At the PET-OMat-S (machine-learned potential) level, ordered Cs0.75Rb0.25Cl (space group Cmmm, #65) (remark: without LO-TO splitting) shows a highest zone-center phonon of 138 cm⁻¹.

According to MACE-MPA-0 (machine-learned potential), Ag6TeSe5 (space group P3m1, #156) (-3% isotropic strain within the (0001) plane) has a volume of 26.2 Å³ per atom.

According to DFT (PBE), AlInSc2N4 (space group Cm, #8) has a shortest distance from N to its first shell of neighbours of 2.113 Å and a longest distance from N to its first shell of neighbours of 2.364 Å.

According to DFT (PBEsol), Cd3HgS4 (space group Pm) has a formation energy of -0.54 eV per atom.

At the rev-vdW-DF2 level, trigonal selenium shows a volume of 25.2 Å³ per atom. In experiments on it, the volume is 26.10 Å³/atom (diffraction).

According to LAK, ordered Si0.5Ge2.5N4 (space group I-4, #82) (+0.75% isotropic strain within the (001) plane) has a calculated band gap of 2.88 eV.

At the DFT (PBE) level, TiNiSi-type NiMnGe (uniaxial strain ∥ [010]: +1.2%) shows a density of states within about 0.4 eV of the Fermi level of 0.511 states/eV per atom, a spin polarisation near the Fermi level of -31.71 %, a largest spin moment on one atom of 2.996 μB and an energy relative to the unstrained cell of 0.464 meV/atom.

At the DFT (PBE) level, AuAgCo2In2 (space group P-6m2) (remark: not the ground state; doubtful) shows a density of states within about 0.2 eV of the Fermi level of 0.887 states/eV per atom.

At the DFT (PBEsol) level, SnGeSi2O8 (space group P1) (-1.2% biaxial strain in the (001) plane) shows a volume of 15.1 Å³ per atom.

At the DFT (r2SCAN) level, fcc gold shows a density of states within about 0.2 eV of the Fermi level of 0.279 states/eV per atom and a mean Fermi velocity of 13.93 10⁵ m/s.

At the DFT (PBEsol) level, Pb4AuNi (space group I422, #97) shows a volume of 23.4 Å³ per atom.

At the optB88-vdW level, wurtzite magnesium telluride shows a hole mass (harmonic mean over directions) of 0.465 m_e.

According to DFT (LDA), MnFeCo2 (space group Cmm2) has a magnetic moment of 1.76 μB per atom.

According to DFT (PBEsol), ordered NbAs0.25P0.75 (space group Pmm2, #25) (uniaxial strain ∥ [010]: +0.75%) has a volume of 16.0 Å³ per atom.

At the HSE06@PBE level, an isolated sheet of germanium monosulfide (GeS) (in-plane strain: +0.5%, biaxial) shows a calculated smallest direct gap of 2.040 eV.

At the DFT (PBE) level, ordered In1.5Ga0.5O3 (space group R3, #146) (-3% biaxial strain parallel to (0001), zero out-of-plane strain) shows a mean distance to the nearest neighbour of 2.030 Å, a shortest distance from In to its first shell of neighbours of 2.090 Å and a longest distance from In to its first shell of neighbours of 2.257 Å.

At the vdW-DF-cx level, FeB-type MnB (space group Pnma) shows a density of states within about 0.2 eV of the Fermi level of 0.541 states/eV per atom, a spin polarisation near the Fermi level of 28.27 % and a largest spin moment on one atom of 1.887 μB.

At the DFT (PBE) level, Nb6SiC2N3 (space group Amm2, #38) shows a volume of 12.2 Å³ per atom.

According to DFT (PBE), an isolated sheet of ReSSe (remark: doubtful: it includes the strain energy of another functional's geometry) has a formation energy of -0.30 eV per atom.

According to AM05, HfGeSi4N8 (space group I-4, #82) (-4.5% isotropic strain within the (001) plane) has a calculated band gap of 2.44 eV.

According to DFT (PBEsol), a sheet of WMoSe4 (+3.6% uniaxial strain in its plane, at right angles to a shortest lattice vector) has a lattice constant a of 3.249 Å, a lattice constant b of 5.866 Å, a mean distance to the nearest neighbour of 2.520 Å, a height between the outermost atoms of 3.303 Å, a shortest distance from W to its first shell of neighbours of 2.522 Å and a longest distance from W to its first shell of neighbours of 2.543 Å.

According to DFT (PBEsol), Al6N5As (space group Cm) has a formation energy of -1.06 eV per atom.

According to DFT (r2SCAN), Cr4SrO9 (space group Pmmn, #59) has a magnetic moment of 0.00 μB per atom.

At the DFT (PBEsol) level, Al5NiCo4 (space group P4/m, #83) (remark: doubtful) shows a volume of 11.4 Å³ per atom.

According to MACE-MPA-0 (machine-learned potential), Rh2FeMn (space group P4/mmm, #123) has a volume of 13.9 Å³ per atom.

According to r2SCAN+D3(BJ), zinc sulfide (ZnS) (space group P6_3/mmc, #194) has an energy relative to the zinc blende structure of 322.2 meV/atom.

According to DFT (LDA), cadmium silicon arsenide (CdSiAs2) (space group P3m1, #156) (P = 1 GPa) has a volume of 23.3 Å³ per atom.

At the DFT (LDA) level, HgCd2BeSe4 (space group Pmm2, #25) shows a volume of 24.4 Å³ per atom.

According to DFT (PBEsol), a sheet of Bi2As2Se3TeS2 (on the lattice of Bi2Sb2Se3TeS2) has an ionization energy of 5.65 eV.

At the HSE06@PBE level, Sn2GeSiO8 (space group R3m, #160) shows a calculated smallest direct gap of 4.402 eV.

At the DFT (LDA) level, WReS4 (space group P-6m2, #187) (constrained to the TaWS4 lattice) shows a density of states within about 0.2 eV of the Fermi level of 0.602 states/eV per atom and a largest spin moment on one atom of 0.043 μB.

At the r2SCAN+rVV10 level, WReS3Te (space group P3m1, #156) (remark: doubtful: it includes the strain energy of another functional's geometry) shows a formation energy of -0.42 eV per atom.